Formula & Space group & Method & Formation enthalpy [eV per atom] & experimental value \\
\hline
La$_3$CuO$_2$S$_3$ & Pnma, no. 62 & revPBE+D3 & -2.5 & - \\
Cs$_2$CdGe$_3$Se$_8$ & P2$_1$2$_1$2$_1$, no. 19 & DFT (r2SCAN) & -0.8 & - \\
K$_2$ReH$_9$ & P-62m, no. 189 & DFT-PBE & -0.3 & - \\
Cs$_2$Hg$_3$S$_4$ & Ibam, no. 72 & DFT-PBEsol & -0.6 & - \\
zinc-blende GaN & - & r2SCANh & -0.7 & GaN (P63mc): formation enthalpy -160 kJ/mol, or -0.81 eV/atom (298 K, thermochemical tables) \\
W18O49 & P2/m & DFT-PBEsol & -2.2 & formation enthalpy -13800 kJ/mol (monoclinic) \\
InBr$_3$ & C2/m, no. 12 & DFT-PBEsol & -0.8 & formation enthalpy -97.2 kcal/mol (298 K) \\
cubic Tl$_2$O$_3$ & - & DFT (r2SCAN) & -0.8 & formation enthalpy -390 kJ/mol (298 K, Kubaschewski thermochemical tables) \\
CaC$_2$ & I4/mmm, no. 139 & DFT-PBEsol & 0.1 & formation enthalpy -59.8 kJ/mol (C11, 298 K) \\
tetragonal KN$_3$ & - & r2SCAN+D3 & -0.2 & formation enthalpy -1.4 kJ/mol (298 K) \\
Ni$_2$Si & Pnma, no. 62 & optB86b-vdW & -0.5 & formation enthalpy -141 kJ/mol (thermochemical value of Oelsen and Samson-Himmelstjerna) \\
Pb$_2$(VO)$_3$(SeO$_3$)$_5$ & Pnma, no. 62 & r2SCAN+U & -1.5 & - \\
hydrophilite (CaCl$_2$) & - & DFT-PBEsol & -2.5 & formation enthalpy -796 kJ/mol (CaCl2 type) \\
CuNb3O8 & P21/c & LAK & -2.7 & - \\
SrB$_6$ & Pm-3m, no. 221 & DFT (r2SCAN) & -0.5 & formation enthalpy -50.4 kcal/mol (298 K) \\
brucite Mg(OH)$_2$ & - & rev-vdW-DF2 & -1.8 & formation enthalpy -925 kJ/mol (trigonal) \\
α-GeSe & Pnma & r2SCAN0 & -0.2 & formation enthalpy -50.3 kJ/mol (298.15 K, fluorine combustion calorimetry) \\
L21 Ni$_2$HfGa & - & BEEF-vdW & -0.5 & - \\
Pb$_2$Nb$_2$O$_3$(SeO$_3$)$_4$ & C2/c, no. 15 & revPBE & -1.3 & - \\
cubic perovskite CsCaCl$_3$ & Pm-3m, no. 221 & hybrid DFT (HSE06) & -2.4 & - \\
ErBiW$_2$O$_9$ & Pnma, no. 62 & BLYP & -2.5 & - \\
Pb2O3 & P21/c & r2SCAN+rVV10 & -1.2 & formation enthalpy -491.7 kJ/mol (298 K) \\
half-Heusler LaPdBi & - & r2SCAN+D4 & -1.1 & - \\
C15 LaPt$_2$ & Fd-3m, no. 227 & optB86b-vdW & -1.1 & - \\
Na$_2$Ti$_3$O$_7$ & P2$_1$/m, no. 11 & DFT-PBEsol & -2.8 & formation enthalpy -3481.9 kJ/mol (monoclinic, 298 K) \\
ferroelectric SrBi$_2$Nb$_2$O$_9$ & - & r2SCAN, corrected for spin-orbit coupling & -2.4 & - \\
Th3P4-type La$_3$Se$_4$ & - & DFT-PBEsol & -2.0 & formation enthalpy -1340 kJ/mol (298 K) \\
cubic BAs & F-43m, no. 216 & DFT (r2SCAN) & -0.1 & - \\
SrMg3SiN4 & I41/a & DFT-PBE & -1.0 & - \\
CsTmZnTe$_3$ & Cmcm, no. 63 & AM05 & -1.1 & - \\
bixbyite In$_2$O$_3$ & Ia-3, no. 206 & DFT-PBEsol & -1.7 & formation enthalpy -925.8 kJ/mol, or -1.919 eV/atom (298 K, Kubaschewski thermochemical tables) \\
La3CuGeSe7 & P63 & LAK & -1.6 & - \\